Simulation summary

Task: estimate the rev-vdW-DF2 result for TiIr4Ge3 in I4/mmm.
Answer: V/N 15.0 Å³/atom

Q: What does r2SCAN give for scandium(III) nitride (ScN) in P42/mnm?
A: The V/N is 14.9 Å³/atom.
Experiment gives ScN (Fm-3m) a volume of 11.46 Å³/atom (diffraction).

Q: What does MACE-MPA-0+D3(BJ) (machine-learned potential) give for ScPb2TaO6 in I4/m?
A: The V/N is 13.5 Å³/atom.

Task: estimate the PET-OMAD-S (machine-learned potential) result for Hf3Zr2WN6 in P3m1.
Answer: V/N 11.2 Å³/atom

Q: What does PET-MAD-S 1.6 (machine-learned potential) give for vacancy-ordered double perovskite cesium hexachloroplatinate(IV) in Fm-3m ([110] axis strained uniaxially by +0.8%)?
A: The V/N is 30.8 Å³/atom.
In experiments on unstrained Cs2PtCl6 (Fm-3m), the volume is 29.41 Å³/atom (diffraction).

Task: estimate the rev-vdW-DF2 result for TiPt2SSe5 in P3m1.
Answer: V/N 20.9 Å³/atom

Task: estimate the r2SCAN result for Cu4Hg2SiGeS4Se4 in P1.
Answer: V/N 21.2 Å³/atom

Q: What does PBEsol give for Hf2Pt3 in Cmcm?
A: The V/N is 17.2 Å³/atom.